First-principles data

Within SevenNet-0 (machine-learned potential), GaCdSbTe in R3m, No. 160 is found to have an elastic stiffness c44 of 10.00 GPa, an isotropic Poisson ratio (VRH) of 0.355, a polycrystalline longitudinal elastic wave velocity vl of 2.920 km s⁻¹, a S-wave velocity of the polycrystalline material of 1.385 km s⁻¹ and a Debye temperature from elastic constants of 144.1 K. Cu2ScAlSe4 in I-42m (+1% biaxial strain in the (001) plane) was studied in DFT-PBEsol, where its strain energy per atom equals 0.944 meV atom⁻¹ and its half-trace of the in-plane stress tensor (compression negative) equals 0.675 GPa. Sn3TeS2Se3 in P3m1, No. 156 (same cell size and shape as Pt3TeS2Se3) was studied in r2SCAN+D3(BJ), where its avg. NN distance rNN equals 2.627 Å and its average Sn-site bond length (6 nearest neighbors) equals 2.638 Å. Within MACE-MPA-0 (machine-learned potential), SnScIO6 in P312, No. 149 is found to have a formation enthalpy of -1.60 eV/atom. Cu7Zn in Fm-3m, No. 225 was studied in WC, where its density of states within about 0.2 eV of the Fermi energy equals 0.312 states/eV per atom. Within HISS+SOC, NaCl-type GaTe ([111] axis strained uniaxially by -3%) is found to have a calculated Eg of 0.00 eV. Experiment gives unstrained GaTe (layered, C2/m) a band gap of 1.66 eV (300 K). ordered RuAl0.75In2.25 in P1, No. 1 (+2.4% isotropic strain within the (001) plane) was studied in DFT (r2SCAN) (remark: without LO-TO splitting), where its highest-frequency Γ mode without LO–TO splitting equals 329 cm^-1. TaAlBa2O6 in Fm-3m, No. 225 ([001] axis strained uniaxially by +1%) was studied in HSE06+BSE, where its lowest direct exciton binding energy equals 0.723 eV and its refractive index at 589 nm including excitonic effects equals 2.246. CuGa2AsTe2 in I-4m2 was studied in DFT (r2SCAN) (remark: without LO-TO splitting), where its highest-frequency Γ mode without LO–TO splitting equals 249 cm^-1. Within MACE-MPA-0 (machine-learned potential), Hf4CO3 in P4/mmm, No. 123 is found to have a G_VRH of 88.66 GPa, a Hill-averaged Young's modulus of 235.7 GPa, an elastic stiffness c11 of 414.9 GPa, an elastic stiffness c12 of 200.3 GPa, an elastic stiffness c13 of 168.1 GPa and an elastic stiffness c33 of 250.9 GPa. Within DFT (r2SCAN), ZrHf2N in Immm, No. 71 is found to have a volume per atom of 17.7 A^3/atom. Within ωB97X, Ga2KF7 in Cmmm, No. 65 (same cell size and shape as KSc2F7) is found to have a calculated Eg of 10.28 eV. PdCaN in P4/mmm, No. 123 was studied in DFT-PBEsol, where its density of states within about 0.2 eV of the Fermi energy equals 0.500 states/eV per atom, its average band velocity magnitude at EF equals 5.049 10⁵ m/s, its Drude ħω_p (rms average over x, y and z) equals 4.844 eV, its intraband plasma energy for polarisation parallel to the basal plane equals 1.913 eV, its Drude ħω_p (c-axis component) equals 7.942 eV and its product of resistivity and electron mean free path, averaged over directions equals 11.40 10⁻¹⁶ Ω m². ordered InP0.75Sb0.25 in I-42m, No. 121 was studied in DFT-PBEsol, where its min. optical phonon freq. at Γ (imag. as negative) equals 53.11 cm^-1. ZnLa2Ca in P4mm, No. 99 was studied in SCAN (remark: doubtful: it includes the strain energy of another functional's geometry), where its formation enthalpy equals -0.14 eV/atom. Within MACE-MPA-0+D3(BJ) (machine-learned potential), Sn2HfS3Se3 in R3, No. 146 is found to have a volume per atom of 23.9 A^3/atom. Hg2Cd2SSe2Te in C2, No. 5 was studied in hybrid DFT (HSE06), where its average electron effective mass equals 0.06 m_e. Within hybrid DFT (HSE06), V3N in P6322 (on the lattice of Fe3N) is found to have a min. optical phonon freq. at Γ (imag. as negative) of -71.63 cm^-1. Within hybrid DFT (HSE06), Sc4As3S in Cmmm (+2% biaxial strain in the (001) plane, other dimensions held) (remark: without LO-TO splitting) is found to have a highest-frequency Γ mode without LO–TO splitting of 279 cm^-1. Within hybrid DFT (HSE06), NbTaGe in Fmmm, No. 69 is found to have a calculated Eg of 0.00 eV. Within DFT (r2SCAN), Ca4N2ClI in R-3m, No. 166 (+1.2% isotropic strain within the (11-20) plane) is found to have a strain energy per atom of 2.346 meV atom⁻¹ and a half-trace of the in-plane stress tensor (compression negative) of 1.467 GPa. Al5PtRu4 in P4/mmm, No. 123 was studied in optB88-vdW, where its volume per atom equals 13.7 A^3/atom. Within DFT (r2SCAN), RhZr2Ge in P21/m, No. 11 is found to have a volume per atom of 18.9 A^3/atom. Gd6TeO12 in R-3, No. 148 was studied in HSEsol, where its average electron effective mass equals 0.62 m_e. AuHf4GeN2 in P-6m2, No. 187 was studied in DFT (r2SCAN), where its volume per atom equals 15.5 A^3/atom. MgLa2InN in P4/mmm was studied in hybrid DFT (HSE06) (remark: without LO-TO splitting), where its highest-frequency Γ mode without LO–TO splitting equals 333 cm^-1. PbO in Pnma, No. 62 (at a pressure of 3 GPa) was studied in DFT (LDA), where its volume per atom equals 16.5 A^3/atom. In the lab, PbO (P4/nmm) at ambient pressure shows a volume of 19.63 Å³/atom (78 K, diffraction). Al3PAs2 in Imm2 (at 4 GPa) was studied in hybrid DFT (HSE06), where its calculated Eg^dir equals 2.210 eV. HfC2 in P6/mmm, No. 191 was studied in PET-OMAD-S (machine-learned potential), where its volume per atom equals 9.1 A^3/atom. Within DFT (r2SCAN), MnP-type NiSi in Pnma (-2% uniaxial strain along [001]) is found to have a lattice parameter a of 5.119 Å, a unit-cell parameter b of 3.386 Å, a c-axis length of 5.448 Å, a ρ_calc of 6.104 g/cm³, an avg. NN distance rNN of 2.261 Å and a minimum distance from Ni to its nearest neighbors of 2.261 Å. As measured, NiSi (Pnma) has a = 5.18, b = 3.34, c = 5.62 Å (diffraction, on the paper's own axes). As measured, unstrained NiSi (orthorhombic, Pnma) has a density of 5.92 g/cm³ (theoretical density). Within MACE-MPA-0 (machine-learned potential), Ni2CoPt6Zn3 in C2/m, No. 12 (remark: without LO-TO splitting) is found to have a highest-frequency Γ mode without LO–TO splitting of 214 cm^-1. SnO2 in P42/nmc, No. 137 was studied in r2SCAN+rVV10, where its calculated Eg equals 1.72 eV. Measurements on SnO2 (phase not stated) find a band gap of 3.5 eV (approximate value, undoped n-type).